GaF3 (space group R-3c, no. 167) by r2SCAN+rVV10 → formation energy from the elements -2.94 eV per atom; vs experimental value: formation enthalpy -1163 kJ/mol (298 K)
BaY2CuO5 (space group Pnma, no. 62) by PBE0 → formation energy from the elements -2.85 eV per atom; vs experimental value: formation enthalpy -2660 kJ/mol (orthorhombic Pnma, 298 K, dissolution calorimetry)
cementite (Fe3C) by OFR2 → total magnetic moment per atom 1.47 μ_B/atom; vs experimental value: saturation moment per atom 1.2 μB (cementite, 291 K, average per Fe atom at 18 C)
palmierite-type Ba3V2O8 by B3LYP (remark: the highest of several in any direction) → νLO(Γ) 940 cm^-1
C14 CaMg2 by r2SCAN+rVV10 → mean atomic volume 28.1 Å³/atom; vs experimental value: volume 28.74 Å³/atom (293 K, diffraction)
KOs2O6 (space group Fd-3m) by BLYP → formation energy from the elements -1.34 eV per atom
skutterudite EuOs4Sb12 by BLYP → total magnetic moment per atom 0.36 μ_B/atom; vs experimental value: saturation moment per atom 0.3529 μB (1.8 K, magnetisation)
Zn2MoO4(SeO3) (space group P21, no. 4), structure from r2SCAN relaxation by r2SCANh → calculated minimum direct band gap 5.05 eV
CuInTe2 (space group I-42d) by r2SCAN+D3 → mean atomic volume 29.8 Å³/atom; vs experimental value: volume 29.33 Å³/atom (diffraction)
scheelite-type BaMoO4 (space group I41/a, no. 88) by HSE06+D3 (remark: of the electrons alone, at long wavelengths) → RI 1.81, Δn 0.00741
Ni3Sn4 (space group C2/m, no. 12) by r2SCAN, corrected for spin-orbit coupling → formation energy from the elements -0.17 eV per atom; vs experimental value: formation enthalpy -177.3 kJ/mol
InTe-II by r2SCAN, corrected for spin-orbit coupling → formation energy from the elements -0.38 eV per atom; vs experimental value: InTe (I4/mcm): formation enthalpy -17.2 kcal/mol (298 K)
schafarzikite (FeSb2O4) by optB86b-vdW (remark: in its own antiferromagnetic order) → total magnetic moment per atom 0.00 μ_B/atom
alpha-MoSi2 by PET-OMat, Reuss's bound at 300 K, on a structure that the potential relaxed and DFT didn't → K0 195 GPa; vs experimental value: bulk modulus 210 GPa
Cs2AgInCl6 double perovskite (space group Fm-3m, no. 225) by optB88-vdW → a-axis lattice constant 10.507 Å; vs experimental value: a = 10.469 Å (213 K, diffraction)
helvine (Be3Mn4Si3O12S) by B3LYP → mean atomic volume 12.6 Å³/atom; vs experimental value: volume 12.14 Å³/atom (diffraction)
half-Heusler LuPtBi by DFT (LDA) → mean atomic volume 23.1 Å³/atom
GdVO4 (space group I41/amd, no. 141) by RPBE → calculated band-gap energy 2.97 eV
alunite (KAl3(SO4)2(OH)6) by revPBE → C33 32.9 GPa, C44 22.2 GPa, C66 54.0 GPa
orthorhombic La4Ni3O10 (space group Cmce, no. 64) by r2SCAN+rVV10 → mean atomic volume 12.1 Å³/atom; vs experimental value: volume 12.16 Å³/atom (diffraction)
GdFe3(BO3)4 (space group R32) by revPBE → polycrystalline shear modulus G 48.6 GPa, polycrystalline elastic modulus E 131 GPa, orientation-averaged Poisson's ratio 0.350, C11 272 GPa, C12 155 GPa, C13 84.5 GPa
B2 HfCo (space group Pm-3m, no. 221) by DFT-PBEsol → total magnetic moment per atom 0.14 μ_B/atom
KPb2Cl5 (space group P21/c, no. 14) by PBE0 (remark: it relaxed far from the starting structure) → formation energy from the elements -1.48 eV per atom
NaBa2Cu3S5 (space group C2/m) by revPBE+D3 → a-axis lattice constant 16.236 Å, cell length b 5.401 Å, lattice constant c 10.287 Å, angle between the a and c axes 98.37 deg
CeVO4 (space group I41/amd, no. 141) by BEEF-vdW → formation energy from the elements -3.04 eV per atom
BiMnO3 (space group C2/c) by RPBE → formation energy from the elements -1.27 eV per atom
SnP2S6 (space group R3) by DFT-PBE → formation energy from the elements -0.28 eV per atom
Tl2Cd2(SO4)3 (space group P213) by rVV10 → calculated minimum direct band gap 4.14 eV
karrooite (MgTi2O5) (space group Cmcm, no. 63) by r2SCAN+rVV10 → C33 273 GPa, C44 84.1 GPa, C66 54.6 GPa
orthorhombic ZnGeN2 (space group Pna21, no. 33) by r2SCAN0 → formation energy from the elements -0.38 eV per atom
Rb2CO3 (space group P21/c) by PET-MAD (a learned potential that was trained on r2SCAN), at its own relaxed structure and not DFT's → mean atomic volume 18.1 Å³/atom; vs experimental value: volume 17.98 Å³/atom (diffraction)
NdTe2 (space group P4/nmm, no. 129) by vdW-DF2 → a-axis lattice constant 4.689 Å, lattice constant c 9.404 Å; vs experimental value: a = 4.377, c = 9.06 Å (Cu2Sb type)